Simulation summary

triclinic Sn<sub>4</sub>SeS<sub>3</sub> in P-1, no. 2; DD-r2SCANH with spin-orbit coupling; theoretical E<sub>gap</sub>: 1.1 eV [measured: SnS0.75Se0.25 (alloy, orthorhombic, Pnma): smallest direct gap = 1.2 eV (film, UV-Vis transmission)]
orthorhombic Sm<sub>3</sub>Ir<sub>3</sub>Zn in Cmcm, no. 63; r2SCAN with the coupling to phonons; Sommerfeld constant γ from r2SCAN: 19.46 mJ/(mol K²)
monoclinic Ba<sub>2</sub>SnTe<sub>3</sub> in C2/m, no. 12; r2SCAN+rVV10; formation energy from the elements: -1.4 eV atom⁻¹
K3Pd2O4 in Cmcm; r2SCAN, with independent particles; imaginary refractive index k of the film at 365 nm: 0.27; real part of the film's complex refractive index at 365 nm: 2.16
double perovskite LiLa<sub>2</sub>NbO<sub>6</sub>; r2SCAN+U; magnetic moment: 0.0 μ_B/atom
4H-ZnS; derived from AMSET without the carriers' screening of phonons (r2SCAN's bands fitted to HSE06's, with spin-orbit coupling), and from the phonons' Boltzmann equation (r2SCAN); ZT_max (n-type, T = 600 K, κ<sub>ph</sub> scaled from 300 K): 0.0163
tetragonal Ca<sub>3</sub>Ga<sub>2</sub>Hf<sub>2</sub>SiO<sub>12</sub> in I4<sub>1</sub>/acd, no. 142; DFT-HSE06; atomic volume: 12 Å³ per atom
monoclinic P<sub>2</sub>H in C2/m, no. 12; r2SCAN+rVV10; formation energy from the elements: 0.0 eV atom⁻¹ [measured: P4H2 (phase not stated): formation enthalpy = 28.84 kJ/mol, or 0.04982 eV/atom (298 K)]
tetragonal Mg<sub>4</sub>Te<sub>3</sub>Se in P-4m2, no. 115; r2SCAN with independent particles and G0W0's gap; Abbe number: 19.7; polarization anisotropy of the absorption onset: 0.10 eV; electronic contribution to the relative permittivity at the independent-particle level: 4.49; maximum theoretical power conversion efficiency (PCE) of a solar absorber layer 30 nm thick: 0.0 %; absorption coefficient at 589 nm: 0.00 per μm
orthorhombic Y<sub>2</sub>NiGe<sub>6</sub> in Amm2, no. 38; DFT-r2SCAN; intermediate-to-maximum principal plasma frequency ratio: 0.90; solar absorptivity of a planar surface: 40 %; daylight transmittance at a film thickness of 10 nm: 22 %; −ε′/ε″ (633 nm): 0.03; reflectance (633 nm): 59 %; absolute reflectance anisotropy between polarizations at 633 nm: 17 points
rhombohedral BaSn<sub>2</sub>P<sub>2</sub> in R-3m, no. 166; r2SCAN, without spin-orbit coupling; effective mass of electrons: 0.32 m0
tetragonal Ti<sub>2</sub>Ta<sub>3</sub>Mo<sub>4</sub> in I4/mmm, no. 139; DFT-r2SCAN (remark: the magnetic order is undecided); maximum on-site magnetic moment: 0.32 Bohr magnetons; magnetic polarization J: 0.06 T; spin polarization ratio at the Fermi energy (absolute value): 7 %; E(lowest non-FM order) − E(FM): 0.0 meV per magnetic atom
rhombohedral NiSc<sub>7</sub>Br<sub>12</sub> in R-3, no. 148; DFT-r2SCAN; bulk modulus: 27 GPa
hexagonal CsErTe<sub>2</sub> in P6<sub>3</sub>/mmc, no. 194; r2SCAN+rVV10; formation energy from the elements: -1.6 eV atom⁻¹
orthorhombic NaAgCd<sub>2</sub>F<sub>6</sub> in Pmc2<sub>1</sub>, no. 26, element: Cd; an NMR calculation (GIPAW in r2SCAN-L); ¹¹³Cd shielding span Ω: 83.9 ppm
orthorhombic Pd<sub>6</sub>Se in Pnma, no. 62; r2SCAN+rVV10; formation energy from the elements: 0.0 eV atom⁻¹
tetragonal Hf<sub>3</sub>Te<sub>2</sub> in I4/mmm, no. 139; the Boltzmann equation for a metal (r2SCAN, scaled by Ziman's formula, with PBEsol's spin-orbit correction); phonon-limited resistivity at 77 K from the Ziman formula (r2SCAN, including any spin-orbit correction): 13.86 uOhm cm
trigonal Pr<sub>4</sub>Ge<sub>2</sub>Cl<sub>3</sub> in P-3m1, no. 164; rev-vdW-DF2; formation energy from the elements: -1.6 eV atom⁻¹
rhombohedral ScInTe<sub>3</sub> in R3m, no. 160; DD-RSH-CAM with spin-orbit coupling; theoretical DD-RSH-CAM E<sub>g</sub>(min. direct) − E<sub>g</sub>(fundamental): 0.21 eV
TlCuHfS3 in Cmcm; DFT-r2SCAN; crystallographic density D<sub>x</sub>: 7.00 g/cm³; E<sub>compound</sub> − E<sub>competing</sub> phases: -66 meV atom⁻¹; cohesion energy: 4.70 eV atom⁻¹
hexagonal Dy<sub>2</sub>Mn<sub>12</sub>P<sub>7</sub> in P-6, no. 174; DFT-r2SCAN; formation energy from the elements: -0.8 eV atom⁻¹
monoclinic Dy<sub>2</sub>O<sub>2</sub>(SO<sub>4</sub>) in C2/c, no. 15; DFT-r2SCAN; shear modulus: 55 GPa; E-modulus: 146 GPa
monoclinic Sn<sub>2</sub>SiSe<sub>6</sub> in C2/c, no. 15; r2SCAN+rVV10; crystallographic density D<sub>x</sub>: 4.64 g/cm³; E<sub>compound</sub> − E<sub>competing</sub> phases: 81 meV atom⁻¹; cohesion energy: 3.49 eV atom⁻¹
Th4N in Pm-3m; DFT-r2SCAN; formation energy from the elements: -0.7 eV atom⁻¹
A15 Nb<sub>3</sub>Bi; r2SCAN+rVV10, for the best-conducting or the mean polarisation (remark: above a zero of ε1 at 0.13 eV that is too damped to count); first plasmon energy E<sub>p</sub> (best-conducting or mean polarisation): 19.77 eV
monoclinic Ag<sub>2</sub>ZnSiS<sub>4</sub> in Pc, no. 7, gap: HSE06; MPB, on r2SCAN with the gap of HSE06; lower wavelength bound of a waveguide's anomalous-dispersion regime: 685 nm
HgCdTeSe in I212121; r2SCAN+rVV10; atomic volume: 32 Å³ per atom
tetragonal NiNbO<sub>4</sub> in I4<sub>1</sub>md, no. 109; Boltzmann equation in r2SCAN; r2SCAN BTE coherent share of κ<sub>lat</sub> at 300 K: 9.97 %; r2SCAN average phonon linewidth-to-frequency ratio at 300 K: 3.2 %
rhombohedral Zn<sub>3</sub>Al<sub>2</sub> in R-3m, no. 166; DFT-r2SCAN; formation energy from the elements: 0.0 eV atom⁻¹
monoclinic SrNb<sub>2</sub>O<sub>6</sub> in C2/c, no. 15; r2SCAN+rVV10; formation energy from the elements: -3.1 eV atom⁻¹
Sr2Sc2O5 in Cmce, (131) surface; DFT-r2SCAN (remark: perhaps lowered by a distortion); surface energy per unit area: 0.9 J/m2
NbWMo in Fmm2; DFT-r2SCAN; formation energy from the elements: -0.1 eV atom⁻¹